DFT results

When tetragonal intermetallic VRh<sub>2</sub>Sn in #139 is calculated with HSE, the density of states N(E) averaged over approximately E<sub>F</sub> ± 0.4 eV is 0.247 states/eV per atom, the spin polarisation near the Fermi level is 13.30 % and the maximum spin magnetic moment on a single atom is 2.090 μ_B.

When cubic yttrium aluminum nitride (Y<sub>3</sub>AlN) in #221 (-1.6% biaxial strain in the (111) plane) is calculated with HSE, the average volume per atom is 21.0 Å3/atom.

We ran MACE-MPA-0 (machine-learned potential) on rhombohedral scandium lead antimonide (Sc<sub>2</sub>PbSb) in #166 and found that its K<sub>0</sub> is 58 GPa.

We ran HISS on HgIn4Sb4S in R3m and found that its calculated electronic band gap is 0.44 eV.

When monoclinic LiHSe in #9 (+1.6% uniaxial strain along [001]) is calculated with PET-OMat-S (machine-learned potential), the E(ε) − E(0) is 0.353 meV atom⁻¹ and the σ<sub>uniaxial</sub> (tensile > 0) is 0.379 GPa.

When NaYSeTe in R3m is calculated with PET-MAD-S 1.6 (machine-learned potential), the elastic stiffness c44 is 20.15 GPa, the Poisson's ratio (Hill) is 0.228, the polycrystalline longitudinal sound velocity is 3.718 km s⁻¹, the transverse acoustic velocity v<sub>T</sub> in polycrystalline form is 2.207 km s⁻¹ and the Debye temperature from elastic constants is 238.3 K.

When Co2Zn2Ge in P-3m1 is calculated with r²SCAN, the lattice parameter a is 3.936 Å, the lattice constant c is 4.944 Å, the mass density is 8.042 g/cm^3, the nearest-neighbor distance averaged over all atoms is 2.397 Å, the shortest Co–neighbor distance in the first coordination shell is 2.348 Å and the largest Co–ligand distance in the first coordination shell is 2.611 Å.

We ran r2SCAN+D3(BJ) on monoclinic hafnium tin platinum selenide (HfSnPt<sub>2</sub>Se<sub>8</sub>) in #10 (+2.4% uniaxial strain along [100], other dimensions held) and found that its calculated electronic band gap is 0.44 eV.

We ran GGA-PBEsol on AgAlTe2 in I-42d (+1.6% uniaxial strain along [110]) (remark: doubtful) and found that its ε<sub>s</sub> is 10.9.

When hexagonal intermetallic MnGa<sub>2</sub>Al<sub>6</sub> in #189 is calculated with PBEsol+SOC (remark: doubtful), the density of states N(E) averaged over approximately E<sub>F</sub> ± 0.2 eV is 0.323 states/eV per atom.

When triclinic N in #2 is calculated with QSGW, the calculated electronic band gap is 14.47 eV. In experiments on N2 (Pa-3), the optical gap is 8.5 eV (film, 6 K, VUV absorption).

We ran rSCAN on tetragonal K<sub>2</sub>LiOCl in #123 and found that its calculated electronic band gap is 2.73 eV.